Calculated properties

Crystal; Symmetry; experimental value; Functional; Result
AgGaTe2; I-42d; density 6.08 g/cm³ (chalcopyrite, 298 K), cohesive energy 2.81 eV per atom (heat of atomization); r2SCAN+rVV10; "density 5.96 g/cm³; energy relative to the most stable decomposition products -25 meV per atom; cohesive energy of the solid 3.10 eV/atom"
Li₂GeAs; P-3m1; -; r2SCAN; net magnetization 0.00 μB per atom
magnesium copper silicide MgCuSi; P4/nmm; -; r2SCAN; "density 4.10 g/cm³; energy relative to the most stable decomposition products 38 meV per atom; cohesive energy of the solid 3.58 eV/atom; density of states at the Fermi level 0.28 per eV per atom"
Li₂Lu₂ON₂; R-3m; -; r2SCAN; heat of formation -1.92 eV/atom
MnCo4Al; Cmmm; -; r2SCAN; "density 7.55 g/cm³; cohesive energy of the solid 4.53 eV/atom; density of states at the Fermi level 0.47 per eV per atom"
thallium cadmium tin telluride Tl₂CdSnTe₄; I-42m; -; r2SCAN; "modulus of rigidity 12 GPa; Young's modulus 31 GPa"
Cu3Nb4O13; P-1; -; r2SCAN; V/N 14.1 Å^3/atom
BaGaSiH; P6₃/mmc; -; HSE06; theoretical minimum direct band gap 0.77 eV
lanthanum bismuth iron oxide LaBi₃Fe₄O₁₂; R3c; -; r2SCAN linear response, Monte Carlo; Néel temperature from linear-response theory 659 K
Sr2GaO2(BO3); C2; -; r2SCAN+U; V/N 11.9 Å^3/atom
Cs-Au-Sn compound Cs₅AuSn₄; P-1; -; r2SCAN; V/N 50.1 Å^3/atom
silver barium gallium telluride Ag₂BaGaTe₄; I-42m; -; r2SCAN; bulk modulus B0 37 GPa
BiOF; F-43m; BiOF (P4/nmm): volume 14.57 Å³/atom (diffraction); HSE06; V/N 23.4 Å^3/atom
Ca2CoAsN; Cmcm; -; a learned potential, on a structure that the potential relaxed and DFT didn't; "V_MLIP (MLIP-relaxed geometry, not DFT-relaxed) 18.99 Å^3/atom; MLFF formation energy E_form of the MLFF-optimised structure without DFT re-optimisation -0.737 eV/atom; MLP-predicted formation energy with respect to competing phases for a structure relaxed by the MLP only, without DFT 167 meV per atom"
LiBO₂; P-4m2; LiBO2 (P21/c): density 2.18 g/cm³; r2SCAN; "density 2.94 g/cm³; cohesive energy of the solid 5.76 eV/atom"
La-Cd-Al compound La₃Cd₂Al₇; R-3m; -; r2SCAN; heat of formation -0.43 eV/atom
SrLa2Ga2O7; I4/mmm; -; r2SCAN, harmonic; "softest optical mode frequency at the Γ point (r2SCAN, negative for an unstable mode) 79 cm^-1; highest Γ-point phonon frequency without LO-TO splitting (r2SCAN) 714 cm^-1; softest cell-doubling zone-boundary phonon in r2SCAN (imaginary frequencies given as negative) -49 cm^-1; phonon ω_min (r2SCAN, negative if imaginary, else 0) -49 cm^-1; ω_max (r2SCAN) 769 cm^-1"
TlAu3I4; P-1; -; r2SCAN; net magnetization 0.00 μB per atom
yttrium selenide Y₃Se₄; I-43d; -; PBE; V/N 23.5 Å^3/atom
β-FeSe; P4/nmm; density 6.7 g/cm³ (300 K), cohesive energy 707 kJ/mol (heats of formation); r2SCAN+rVV10; "density 5.33 g/cm³; cohesive energy of the solid 4.20 eV/atom"
rubidium sodium vanadium oxide Rb₂NaVO₄; Cmc2₁; -; HSE06; theoretical Eg 5.36 eV
Zn5(ClO4)(NO3)9; P1; -; r2SCAN+rVV10; "modulus of rigidity 9 GPa; Young's modulus 21 GPa"
gadolinium plutonium oxide Gd₂PuO₆; Immm; -; r2SCAN; "highest magnetic moment on any atom 6.85 μ_B; μ_0M_s 1.61 T; energy gain of the FM state over the most stable alternative spin configuration 2 meV per magnetic atom"
Mn₄NF₅; C2; -; r2SCAN+U; V/N 13.1 Å^3/atom